Calculated properties

Within r2SCAN+D3(BJ), S substituting for Cl (site 3 of 6) in FeCl3 in P1 (1 in 24) is found to have an a-axis length of 3.678 angstrom, a lattice parameter b of 6.900 angstrom, a c lattice constant of 9.246 angstrom, an average nearest-neighbor distance at the 2-coordinate dopant site of 2.259 angstrom and a relative change in mean atomic volume of -0.827 %.

Within r2SCAN, Te substituting for Sb (next to 4 Al) in InAl3Sb4 in P-4m2 (1 in 16) is found to have an a-axis length of 4.456 angstrom, a c lattice constant of 12.49 angstrom, an average nearest-neighbor distance at the 4-coordinate dopant site of 2.778 angstrom and a relative change in mean atomic volume of 0.690 %.

GaPd2SrSi in P4/nmm, No. 129 was studied in r2SCAN, where its a-axis length equals 4.336 angstrom and its c lattice constant equals 10.18 angstrom.

Within r2SCAN, ScTaRuFe in F-43m is found to have an a-axis length of 6.234 angstrom.

Fe3Ge in Fm-3m was studied in r2SCAN, where its a-axis length equals 5.751 angstrom, its theoretical density equals 8.388 g cm⁻³, its average distance from each atom to its closest neighbor equals 2.490 angstrom and its minimum atomic pair distance r_min equals 2.490 angstrom. Measurements on Fe3Ge (Fm-3m) find a = 5.77 Å (nanostructure, HAADF-STEM).

Within r2SCAN, Li substituting for Mg (site 2 of 5) in Mg15Bi in P-6m2 (1 in 30) is found to have an a-axis length of 6.381 angstrom, a c lattice constant of 10.32 angstrom, an average nearest-neighbor distance at the 12-coordinate dopant site of 3.166 angstrom and a relative change in mean atomic volume of -0.433 %.

Within HSE06, calcium zinc oxysulfide in P63mc, No. 186 is found to have an a-axis length of 3.755 angstrom, a c lattice constant of 11.43 angstrom, a theoretical density of 3.652 g cm⁻³, an average distance from each atom to its closest neighbor of 2.113 angstrom and a minimum atomic pair distance r_min of 1.902 angstrom. As measured, it has a = 3.757 Å (hexagonal) and a density of 3.66 g/cm³ (hexagonal, calculated from lattice parameters).

Mg substituting for Zn (11-fold site) in Zn6Pt4La in P-6m2, No. 187 (1 in 18) was studied in r2SCAN, where its a-axis length equals 7.287 angstrom, its c lattice constant equals 4.063 angstrom, its average nearest-neighbor distance at the 11-coordinate dopant site equals 2.829 angstrom and its relative change in mean atomic volume equals 0.636 %.

Within r2SCAN, AgBiTe2 in R-3m is found to have an a-axis length of 4.408 angstrom and a c lattice constant of 21.12 angstrom.

Within r2SCAN, SnInZr in Cmcm, No. 63 is found to have an a-axis length of 4.170 angstrom, a lattice parameter b of 15.57 angstrom, a c lattice constant of 4.197 angstrom, a theoretical density of 7.915 g cm⁻³, an average distance from each atom to its closest neighbor of 2.971 angstrom and a minimum atomic pair distance r_min of 2.960 angstrom.

Ge substituting for Al in silver aluminum selenide in P3m1, No. 156 (11.1% Ge) was studied in r2SCAN, where its a-axis length equals 3.738 angstrom, its c lattice constant equals 7.131 angstrom, its average nearest-neighbor distance at the 6-coordinate dopant site equals 2.667 angstrom and its relative change in mean atomic volume equals 0.799 %.

Within r2SCAN, ordered Cd0.5Hg0.5Te in P3121, No. 152 is found to have an a-axis length of 4.609 angstrom and a c lattice constant of 21.07 angstrom.